DFT results

| Formula | Symmetry | System | Theory | Remark | Result | expt. |
|---|---|---|---|---|---|---|
| MgGaAlSe2Te2 | P1 | - | SevenNet-0 (machine-learned potential) | - | average volume per atom 29.3 Å³/atom | - |
| SbS2 | P21 | - | r2SCAN+D3(BJ) | - | frequency of the highest optical mode at Γ in the computed cell 496.3 cm^-1 | - |
| BaMn2Sb2O | P4/mmm | on the lattice of BaMn2As2O | HSE06 hybrid DFT | - | net magnetic moment μ 0.00 μ_B/atom | - |
| ordered Sr0.5Ca0.5FBr | P-1 | - | DFT (PBEsol) | - | θD from the mean sound velocity 188.7 K | - |
| GaAlS3 | Cmc2_1 | - | DFT-LDA | - | hole effective mass mh* harmonically averaged over directions 0.751 mₑ | - |
| ZrAuAl | F-43m | - | PET-OMAD-S (machine-learned potential) | - | average volume per atom 20.4 Å³/atom | - |
| Ag3NbS2Se2 | Cmm2 | - | PET-OMat-S (machine-learned potential) | - | heat of formation -0.47 eV atom⁻¹ | - |
| monoclinic RbCN | - | - | DFT (PBEsol) | - | calculated density 2.376 g/cc; average nearest-neighbour interatomic distance 1.777 Å; avg. NN distance at the Rb site (6 neighbors) 3.081 Å | RbCN (cubic, Fm-3m): density = 2.32 g/cm³ |
| cubic spinel zinc germanate | - | - | HSE06 hybrid DFT | - | calculated energy gap 3.47 eV | Zn2GeO4 (R-3): band gap = 4.68 eV |
| TaGeP | P4/nmm | - | DFT (PBEsol) | without LO-TO splitting | highest Γ-point phonon frequency 358 cm^-1 | - |
| LiCd2AlSe4 | I-4 | at 2 GPa | DFT-LDA | - | calculated Eg (direct) 1.758 eV | - |
| InGa4N5 | Imm2 | - | DFT-LDA | - | calculated energy gap 1.03 eV | InGa4N5 (alloy, P63mc): band gap = 2.66 eV (film, 45 nm, band-edge photoluminescence peak) |
| Ge4SnSi2C | Pm | - | r2SCAN meta-GGA | - | calculated density 4.897 g/cc; average nearest-neighbour interatomic distance 2.238 Å; a-axis lattice constant 6.593 Å; b-axis lattice constant 3.834 Å; cell length c 6.792 Å; interaxial angle β in the conventional cell 109.4 degrees | - |
| Ti6Ga2C | Fm-3m | - | BLYP | doubtful: it includes the strain energy of another functional's geometry | heat of formation -0.40 eV atom⁻¹ | - |
| YCuMnGe2 | I-4m2 | +0.75% uniaxial strain along [110] | r2SCAN+rVV10 | - | average volume per atom 17.3 Å³/atom | - |
| MgAg6Al | P4/mmm | - | r2SCAN meta-GGA | - | DOS within ~0.2 eV of EF 0.266 states/eV per atom | - |
| LaHf2Ga2 | I4/mmm | - | MS-PBEl | - | heat of formation -0.40 eV atom⁻¹ | - |
| MgS2O6 | R3 | - | HSE06+D3(BJ) | - | C33 29.68 GPa; C44 2.98 GPa; Poisson's ratio νH in the Hill approximation 0.230 | - |
| ordered Zn2Sn0.5Ge0.5O4 | F-43m | - | rigid-ion Morse (force field) | - | B0 160 GPa | - |
| rhombohedral barium titanate | R3m | +2% biaxial strain in the (10-10) plane | DFT (PBEsol) | - | energy relative to the unstrained structure 6.159 meV/atom; mean biaxial stress (tension positive) 3.997 GPa | - |
| CaZrB4 | P6/mmm | - | rev-vdW-DF2 | - | heat of formation -0.62 eV atom⁻¹ | - |
| Ge2SSe3 | C2/m | - | rVV10 | - | calculated energy gap 0.00 eV | - |
| CdSc3N | Pm-3m | - | MACE-MPA-0 (machine-learned potential) | without LO-TO splitting | highest Γ-point phonon frequency 367 cm^-1 | - |
| Y5AsSb4 | I4/mmm | - | MACE-MPA-0 (machine-learned potential) | - | heat of formation -1.23 eV atom⁻¹ | - |
| CaMgIn | P4/nmm | at 2 GPa | DFT-LDA | - | average volume per atom 25.1 Å³/atom | - |
| RuRh2In3 | P4/mmm | - | r2SCAN meta-GGA | - | a-axis lattice constant 3.210 Å; cell length c 9.558 Å; calculated density 10.98 g/cc; average nearest-neighbour interatomic distance 2.761 Å; mean In–neighbor distance (8 nearest neighbors) 2.773 Å | - |
| InAlGaAs2P | Cm | - | r2SCAN meta-GGA | - | heat of formation -0.46 eV atom⁻¹ | - |
| SbFeO3 | Pm | - | AM05 | not the ground state | maximum site-projected spin moment 3.903 Bohr magnetons | - |
| ordered HgSe0.25Te0.75 | Amm2 | - | r2SCAN meta-GGA | without LO-TO splitting | highest Γ-point phonon frequency 149 cm^-1 | - |
| gamma-InSe | R3m | at 3 GPa | HSE06+D3(BJ) | doubtful: the k-points may have missed a band edge, or a crossing of bands | calculated energy gap 1.32 eV | InSe (rhombohedral, R3m) at ambient pressure: band gap = 1.32 eV (indirect) |
| AgV4GaC2 | P-6m2 | - | r2SCAN meta-GGA | - | electrical resistivity at 300 K 29.5 μΩ cm | - |
| ordered ZnS0.5Se0.25Te0.25 | R3m | - | MACE-MPA-0 (machine-learned potential) | - | minimum optical phonon frequency ω_min at the Γ point (imaginary modes negative) -65.18 cm^-1 | - |